[r²SCAN] monoclinic AgCuCdSiSe4 (space group Pc, no. 7): cell volume per atom = 23.9 Å³/atom
[r2SCAN+D4] LaHBr (space group R-3m): cell volume per atom = 24.5 Å³/atom
[r2SCAN+rVV10] RbHg(NO3)Br2 (space group P63/mmc): cell volume per atom = 22.2 Å³/atom
[r2SCAN+U] CuTiO3 (space group P-1): cell volume per atom = 10.5 Å³/atom
[LAK] tetragonal cesium tetratellurite (space group I-42d, no. 122): cell volume per atom = 20.6 Å³/atom
[HSE06] orthorhombic Ca2ZnSeS2 (space group Cmc2_1, no. 36): cell volume per atom = 26.4 Å³/atom
[r²SCAN] tetragonal Mg8AgBe7Si16P32 (space group I-4, no. 82): cell volume per atom = 19.0 Å³/atom
[optB86b-vdW] alpha-SnSe (space group Pnma): cell volume per atom = 27.0 Å³/atom; vs experiment: SnSe (Fm-3m): volume 27.27 Å³/atom (diffraction)
[r2SCANh] triclinic Sr15BeIn16O40 (space group P1, no. 1): cell volume per atom = 15.3 Å³/atom
[r²SCAN] WNi6Al (space group P4/mmm): cell volume per atom = 11.3 Å³/atom
[r2SCAN+rVV10] monoclinic Ga7BN8 (space group Cm, no. 8): cell volume per atom = 10.5 Å³/atom
[r2SCAN+rVV10] monoclinic Sr3Al2As4 (space group C2/c, no. 15): cell volume per atom = 26.6 Å³/atom
[r²SCAN] monoclinic ZrFe3Si2 (space group C2/m, no. 12): cell volume per atom = 13.7 Å³/atom
[r2SCAN+rVV10] orthorhombic Zr8N8HI8 (space group Pmm2, no. 25): cell volume per atom = 23.6 Å³/atom
[r2SCAN+rVV10] B4 magnesium selenide: cell volume per atom = 26.1 Å³/atom
[HSE06+D3] tetragonal CuSbAs2 (space group I-42d, no. 122): cell volume per atom = 23.1 Å³/atom
[r²SCAN] NbPt8 (space group I4/mmm): cell volume per atom = 15.4 Å³/atom
[r²SCAN] monoclinic Mg17InAl11 (space group Cm, no. 8): cell volume per atom = 20.0 Å³/atom
[r²SCAN] BaNb2O3(PO4)2 (space group R-3m): cell volume per atom = 14.7 Å³/atom
[r2SCAN+U] monoclinic CaV3O8 (space group P2_1/m, no. 11): cell volume per atom = 14.4 Å³/atom
[r2SCAN+rVV10] tetragonal PbAc4Te3 (space group I4/mmm, no. 139): cell volume per atom = 38.1 Å³/atom
[r²SCAN] Hf3ZrN (space group Pmn21): cell volume per atom = 18.7 Å³/atom
[r²SCAN] double perovskite Sr2InTaO6: cell volume per atom = 13.4 Å³/atom; vs experiment: volume 13.35 Å³/atom (diffraction)
[r²SCAN] Pd32N (space group Pm-3m), no spin: cell volume per atom = 14.7 Å³/atom
[r²SCAN] CuS2 (space group Pa-3): cell volume per atom = 16.1 Å³/atom; vs experiment: volume 16.17 Å³/atom (diffraction)
[r²SCAN] rhombohedral La2Ni3Ge (space group R-3m, no. 166): cell volume per atom = 17.4 Å³/atom
[r2SCAN+rVV10] RbPbCl3 (space group Pnma): cell volume per atom = 30.1 Å³/atom
[r2SCAN+rVV10] trigonal Cr3TeI7 (space group P3m1, no. 156): cell volume per atom = 32.4 Å³/atom
[r²SCAN] cubic Ba2ScPaO6 (space group Fm-3m, no. 225): cell volume per atom = 15.7 Å³/atom
[r²SCAN] sulvanite Cu3NbTe4: cell volume per atom = 26.4 Å³/atom
[HSE06] orthorhombic CsSmZnTe3 (space group Cmcm, no. 63): cell volume per atom = 38.2 Å³/atom; vs experiment: volume 36.31 Å³/atom (153 K, diffraction)
[r2SCAN+rVV10] orthorhombic Ti5Pd (space group Cmmm, no. 65): cell volume per atom = 16.4 Å³/atom